formula & symmetry & case & functional & volume [Å^3/atom] & measured \\
\hline
Ti4AlN3 MAX phase & - & -0.8% biaxial strain in the (0001) plane & GFN1-xTB (tight binding) & 10.1 & unstrained Ti4AlN3 (P63/mmc): volume 11.33 Å³/atom (diffraction) \\
CsCl-type CsI & Pm-3m & - & PBEsol+D3(BJ) & 42.6 & volume 47.62 Å³/atom (diffraction) \\
Cr1 Mo1 Sb4 & P2/m, No. 10 & - & GGA-PBEsol & 22.5 & - \\
Cr1 O3 & Ama2, No. 40 & - & r2SCAN+D3(BJ) & 13.9 & volume 14.71 Å³/atom (diffraction) \\
Si5CGe4 & Imm2 & +1% biaxial strain in the (001) plane & GFN1-xTB (tight binding) & 20.3 & - \\
Al3 Co1 Cu1 Ni1 & Cmcm, No. 63 & at 6 GPa & GGA-PBEsol & 11.7 & - \\
BaSrZr2O6 & Amm2 & +1% biaxial strain in the (001) plane & SevenNet-0 (machine-learned potential) & 15.3 & - \\
GeSi7C8 & P3m1 & -1% uniaxial strain along [0001] & r2SCAN+rVV10 & 10.4 & - \\
Si4 Ta1 Ti3 & Pmmm, No. 47 & -2.4% uniaxial strain along [001] & GGA-PBEsol & 14.4 & - \\
hcp Mo & - & - & PET-OMAD-S (machine-learned potential) & 15.6 & Mo (Im-3m): volume 15.58 Å³/atom (diffraction) \\
Cd1 K2 O6 Se2 & R-3m, No. 166 & - & GGA-PBE & 17.1 & volume 16.14 Å³/atom (298 K, diffraction) \\
C4 Mn4 Tm1 & P4_2/nmc, No. 137 & - & GGA-PBE & 9.2 & - \\
Hf2 La2 O7 & Cmc2_1, No. 36 & - & SevenNet-l3i5 (machine-learned potential) & 14.8 & - \\
cubic SrRuO3 & Pm-3m & - & GGA-PBE & 12.5 & SrRuO3 (Pnma): volume 12.08 Å³/atom (diffraction) \\
Al1 In1 N2 & R3m, No. 160 & -1% biaxial strain in the (0001) plane & GGA-PBEsol & 12.7 & - \\
Li1 Pt1 Si1 & F-43m, No. 216 & +1% biaxial strain in the (001) plane & GGA-PBEsol & 15.3 & - \\